Simulation summary

At the DFT-PBEsol level, ZnPtY$_{2}$ (P4/mmm, #123) shows a bulk modulus B$_{0}$ of 87 GPa.
At the MACE-MPA-0 (machine-learned potential) level, Co3PdGeSi3 (Pm) shows a bulk modulus B$_{0}$ of 164 GPa.
In experiments on unstrained LaCuOSe (ZrCuSiAs type, P4/nmm), the band gap is 2.8 eV. According to mBJ, lanthanum copper oxyselenide (LaCuOSe) (P4/nmm, #129) (+2% (001) biaxial strain) has a calculated energy band gap of 1.74 eV.
According to DFT-PBEsol, Cd$_{5}$S$_{4}$Te (I$\bar{4}$m2, #119) (using the Hg$_{5}$S$_{4}$Te cell parameters) has an average nearest-neighbor distance of 2.585 angstrom and a mean distance d$_{avg}$ of the 4 nearest atoms from the Cd site of 2.607 angstrom.
At the DFT-PBEsol level, GaPtRe$_{2}$ (Pmmm, #47) (using the Mn$_{2}$PtGa cell parameters) shows a DOS within ~0.4 eV of E$_{F}$ of 0.871 states/eV per atom.
According to DFT-r2SCAN, VTiGe$_{4}$ (F222, #22) (+2% [010] uniaxial strain) has a lattice parameter a of 4.917 angstrom, a b lattice parameter of 8.677 angstrom, a unit-cell parameter c of 8.635 angstrom, a crystal density of 7.018 g/cc, an average nearest-neighbor distance of 2.584 angstrom and a shortest V nearest-neighbour distance of 2.592 angstrom.
According to optB88-vdW, ZrHf$_{2}$C$_{3}$ (I4/mmm, #139) has a DOS within ~0.2 eV of E$_{F}$ of 0.132 states/eV per atom.
At the revPBE level, SbGa$_{2}$AlN$_{4}$ (P$\bar{4}$2m, #111) shows a formation energy per atom of -0.12 eV atom⁻¹.
At the DFT-PBEsol level, Sb$_{3}$Ga$_{2}$PAs$_{4}$ (R3m, #160) (remark: doubtful: the cells may differ in a second way, such as a distortion that only some of them made, so their differences needn't come from the stated change) shows a crystal density of 5.862 g/cc, an average nearest-neighbor distance of 2.592 angstrom, a lattice parameter a of 4.020 angstrom, a unit-cell parameter c of 50.73 angstrom and a mean distance d$_{avg}$ of the 4 nearest atoms from the Sb site of 2.803 angstrom.
At the DFT (LDA) level, CoIrRuTa (Pmmm, #47) (-1.6% [100] uniaxial strain) shows a DOS within ~0.2 eV of E$_{F}$ of 0.878 states/eV per atom, an average Fermi velocity of 3.916 10⁵ m/s, a strain-induced change in total energy of 2.738 meV atom⁻¹ and a tension-positive uniaxial stress of -4.032 GPa.
At the DFT-PBEsol level, Ag2CuHgAs2S6 (P1) shows a formation energy per atom of -0.13 eV atom⁻¹.
According to DFT-PBEsol, TiWO5 (Pmn21) (-0.5% biaxial strain in the (010) plane) has a largest W–ligand distance in the first coordination shell of 2.114 angstrom and a strain perpendicular to the (010) plane of 0.340 %.
According to PBE0@PBE, InGa$_{2}$P$_{2}$As (Imm2, #44) has a calculated energy band gap of 2.17 eV.
According to DFT-PBEsol, BAlP$_{2}$ (P$\bar{4}$m2, #115) (+1.5% [110]/[001] shear strain) has a strain-induced change in total energy of 0.947 meV atom⁻¹ and a stress in shear of 1.304 GPa.
At the DFT (LDA) level, NiPdPtFe (Pmmm, #47) (-1.5% (010) biaxial strain) shows a volume per atom of 12.5 Å³ per atom.
According to DFT-PBEsol, TiLaNO$_{2}$ (I2$_{1}$2$_{1}$2$_{1}$, #24) has an energy relative to the Imma phase of -49.15 meV atom⁻¹.
At the DFT-PBEsol level, ZnSrPF (P4/nmm, #129) shows an electron effective mass of 0.25 m₀.
At the DFT-PBE level, B$_{2}$NP (R3m, #160) (+0.8% [0001] uniaxial strain) shows a calculated energy band gap of 0.15 eV.
At the DFT-PBEsol level, Sc2InAlO6 (P-6m2) shows a formation energy per atom of -2.91 eV atom⁻¹.
According to DFT-PBEsol, a nanosheet of WHfSe$_{2}$Te$_{2}$ (remark: doubtful) has a WF of 4.87 eV.
At the PBE+D3 level, a nanosheet of diantimony tritelluride (Sb$_{2}$Te$_{3}$) (+6% equibiaxial in-plane strain) shows a strain-induced change in total energy of 51.72 meV atom⁻¹ and an average in-plane stress (tensile positive) of 3.866 N/m.
According to vdW-DF-C09, tetragonal perovskite barium metatitanate (under uniaxial strain of -3% in the [001] direction, other dimensions fixed) (remark: doubtful) has a strain-induced change in total energy of 7.495 meV atom⁻¹ and a tension-positive uniaxial stress of -7.393 GPa.
According to DFT (LDA), Zn5S3Se2 (R3m) (+4.5% shear strain between [11-20] and [1-100]) has a calculated minimum vertical band gap of 1.384 eV.
At the PET-OMat-S (machine-learned potential) level, CdZnS2 (P3m1) (-2.4% uniaxial strain along [1-100]) shows a strain-induced change in total energy of 2.522 meV atom⁻¹ and a tension-positive uniaxial stress of -1.436 GPa.
According to DFT-PBEsol, MgAgBO$_{3}$ (C2/c, #15) (using the NaMgBO$_{3}$ cell parameters) has an average nearest-neighbor distance of 1.684 angstrom and a mean distance d$_{avg}$ of the 8 nearest atoms from the Ag site of 2.567 angstrom.
According to DFT-PBE, GeTiO$_{4}$ (F$\bar{4}$3m, #216) (using the GeSiO$_{4}$ cell parameters) (remark: doubtful) has an electron effective mass of 3.66 m₀.
At the DFT (LDA) level, MoW$_{2}$N$_{3}$ (Imm2, #44) (Imm2 atomic arrangement with 42% mixed pairs) (remark: doubtful: it includes the strain energy of another functional's geometry) shows an energy difference ΔE with respect to the Imm2 arrangement having 50% dissimilar-atom pairs of 0.846 meV atom⁻¹.
Measurements on unstrained RuAl (Pm-3m) find a band gap of 0 eV (metallic, no gap). According to AM05, CsCl-type ruthenium monoaluminide (+1.5% (111) biaxial strain) has a calculated energy band gap of 0.00 eV.
According to DFT-PBEsol, Sn$_{4}$S$_{5}$Se$_{3}$ (R3m, #160) (-0.75% [1$\bar{1}$00] uniaxial strain) has a volume per atom of 24.3 Å³ per atom.
According to DFT-PBEsol, Cd2HgZnS4 (P3m1) (P3m1 order with 10% unlike pairs) has a volume per atom of 23.5 Å³ per atom.
According to DFT-PBEsol, TaBiPb$_{2}$O$_{6}$ (P4/mmm, #123) has a volume per atom of 15.0 Å³ per atom.
According to PBE+D3(BJ), VTiS$_{3}$Se (P3m1, #156) (using the TiMoS$_{3}$Se cell parameters) has a magnetization M of 0.13 μ_B/atom.